Calculated properties

## SrCaNI [R-3m, No. 166]
PBEsol results
remark: without LO-TO splitting
highest phonon wavenumber at q = 0 (without LO–TO splitting): 438 cm^-1

## PbZn3Se3Te [P3m1, No. 156], same cell size and shape as CdZn3Se3Te
r2SCAN results
remark: without LO-TO splitting
highest phonon wavenumber at q = 0 (without LO–TO splitting): 230 cm^-1

## ScSeF [C2/m, No. 12], +1.5% biaxial strain parallel to (001)
HSE06+D3 results
remark: without LO-TO splitting
highest phonon wavenumber at q = 0 (without LO–TO splitting): 377 cm^-1

## ordered HgSe0.8Te0.2 [R3m, No. 160]
Stillinger-Weber (force field) results
remark: without LO-TO splitting
highest phonon wavenumber at q = 0 (without LO–TO splitting): 213 cm^-1

## Sr2ZnAgP2 [P-6m2]
PBEsol results
remark: without LO-TO splitting
highest phonon wavenumber at q = 0 (without LO–TO splitting): 311 cm^-1

## zinc-blende Si0.5Ge0.5 [F-43m, No. 216], (110) plane strained biaxially by +2.4%, remaining dimensions unchanged
GFN1-xTB (tight binding) results
remark: without LO-TO splitting
highest phonon wavenumber at q = 0 (without LO–TO splitting): 309 cm^-1
experiment: Si0.5Ge0.5 (diamond-type random alloy, Fd-3m): highest zone-centre phonon = 490 cm⁻¹ (film, 300 K, Raman scattering)

## Sc3MoRu4 intermetallic [P4/mmm, No. 123]
PBEsol results
remark: without LO-TO splitting
highest phonon wavenumber at q = 0 (without LO–TO splitting): 320 cm^-1

## In2Al2AsSb3 [P-4m2, No. 115]
PBEsol results
remark: without LO-TO splitting
highest phonon wavenumber at q = 0 (without LO–TO splitting): 326 cm^-1

## Ti3Co intermetallic [Immm, No. 71]
PBEsol results
remark: without LO-TO splitting
highest phonon wavenumber at q = 0 (without LO–TO splitting): 315 cm^-1

## gold iridium sulfide (AuIrS2) [R-3m, No. 166]
PBEsol results
remark: without LO-TO splitting
highest phonon wavenumber at q = 0 (without LO–TO splitting): 460 cm^-1

## manganese nitride (Mn6N) [P-31m, No. 162], -0.8% biaxial strain parallel to (0001)
HSE06 results
remark: without LO-TO splitting
highest phonon wavenumber at q = 0 (without LO–TO splitting): 669 cm^-1

## Al6N2P2SbAs [P1, No. 1]
MACE-MPA-0 (machine-learned potential) results
remark: without LO-TO splitting
highest phonon wavenumber at q = 0 (without LO–TO splitting): 585 cm^-1

## PtPdAgZn intermetallic [Pmmm, No. 47]
HSEsol results
remark: without LO-TO splitting
highest phonon wavenumber at q = 0 (without LO–TO splitting): 222 cm^-1

## NaCl-type gallium telluride, (001) plane strained biaxially by +2.25%, remaining dimensions unchanged
optB88-vdW results
remark: without LO-TO splitting
highest phonon wavenumber at q = 0 (without LO–TO splitting): 81 cm^-1
experiment: unstrained GaTe (C2/m): highest zone-centre phonon = 284 cm⁻¹ (Raman scattering)

## strontium manganese fluoride (SrMnF6) [R-3m, No. 166]
N12 results
remark: without LO-TO splitting
highest phonon wavenumber at q = 0 (without LO–TO splitting): 622 cm^-1

## cesium gold bromide (Cs3Au2Br) [Immm, No. 71], P = 4 GPa
HSE06 results
remark: without LO-TO splitting
highest phonon wavenumber at q = 0 (without LO–TO splitting): 119 cm^-1

## Ga2Al2As3Sb [C2], -3% biaxial strain in the (001) plane
PET-OMAD-S+D3(BJ) (machine-learned potential) results
remark: without LO-TO splitting
highest phonon wavenumber at q = 0 (without LO–TO splitting): 380 cm^-1

## Ba2Mg intermetallic [I4/mmm, No. 139]
HSE06 results
remark: without LO-TO splitting
highest phonon wavenumber at q = 0 (without LO–TO splitting): 152 cm^-1

## ZnHgSeTe [P3m1, No. 156], -3% biaxial strain parallel to (001)
PET-OMAD-S (machine-learned potential) results
remark: without LO-TO splitting
highest phonon wavenumber at q = 0 (without LO–TO splitting): 219 cm^-1

## strontium gallium oxide (SrGa4O7) [C2/c, No. 15], under uniaxial strain of -0.8% in the [001] direction
r2SCAN results
remark: without LO-TO splitting
highest phonon wavenumber at q = 0 (without LO–TO splitting): 829 cm^-1

## silver thiophosphate (Ag3PS4) [P-43m, No. 215]
HSE06 results
remark: without LO-TO splitting
highest phonon wavenumber at q = 0 (without LO–TO splitting): 503 cm^-1

## InB3Sb4 [Cm, No. 8]
PET-OMat-S (machine-learned potential) results
remark: without LO-TO splitting
highest phonon wavenumber at q = 0 (without LO–TO splitting): 545 cm^-1

## TaNbCo4Al6 intermetallic [I4/mmm, No. 139]
PBEsol results
remark: without LO-TO splitting
highest phonon wavenumber at q = 0 (without LO–TO splitting): 394 cm^-1

## V2TiSiC4 [P3m1, No. 156], under uniaxial strain of +1.5% in the [0001] direction
PBEsol results
remark: without LO-TO splitting
highest phonon wavenumber at q = 0 (without LO–TO splitting): 734 cm^-1

## MgOF [C2/m, No. 12]
r2SCAN results
remark: without LO-TO splitting
highest phonon wavenumber at q = 0 (without LO–TO splitting): 996 cm^-1

## cesium sodium scandium hydride (Cs2NaScH6) [Fm-3m, No. 225]
PET-MAD-S 1.6+D3(BJ) (machine-learned potential) results
remark: without LO-TO splitting
highest phonon wavenumber at q = 0 (without LO–TO splitting): 1335 cm^-1

## Ca3AlO [Pm-3m]
LDA results
remark: without LO-TO splitting
highest phonon wavenumber at q = 0 (without LO–TO splitting): 304 cm^-1

## ordered Sn0.2Ge0.8 [Imma, No. 74], +2.4% biaxial strain parallel to (100)
r2SCAN results
remark: without LO-TO splitting
highest phonon wavenumber at q = 0 (without LO–TO splitting): 267 cm^-1

## D019 Ni3In
HSE06 results
remark: doubtful; without LO-TO splitting
highest phonon wavenumber at q = 0 (without LO–TO splitting): 339 cm^-1

## AgZnSbO4 [I-4, No. 82]
MACE-MPA-0 (machine-learned potential) results
remark: without LO-TO splitting
highest phonon wavenumber at q = 0 (without LO–TO splitting): 693 cm^-1

## calcium tungstate (CaWO4) [I4_1/a, No. 88]
HSE06 results
remark: without LO-TO splitting
highest phonon wavenumber at q = 0 (without LO–TO splitting): 949 cm^-1
experiment: highest zone-centre phonon = 910 cm⁻¹ (spontaneous Raman)

## IrPt4 intermetallic [I4/m, No. 87]
MACE-MPA-0 (machine-learned potential) results
remark: without LO-TO splitting
highest phonon wavenumber at q = 0 (without LO–TO splitting): 161 cm^-1